DFT results

- tungstenite (tungsten disulphide) [P6₃/mmc, #194]: DFT (LDA) average volume per atom 17.2 A^3/atom; vs lab value: volume 17.68 Å³/atom (diffraction)
- MgZnCd₂Te₄ [Cm, #8], -1.5% isotropic strain within the (010) plane: PET-MAD-S 1.6 (machine-learned potential) average volume per atom 32.5 A^3/atom
- ZrMoZn₆ [P4/mmm, #123]: BEEF-vdW average volume per atom 16.2 A^3/atom
- MgY2Rh2 [Immm], at 1.5 GPa: optPBE-vdW average volume per atom 20.8 A^3/atom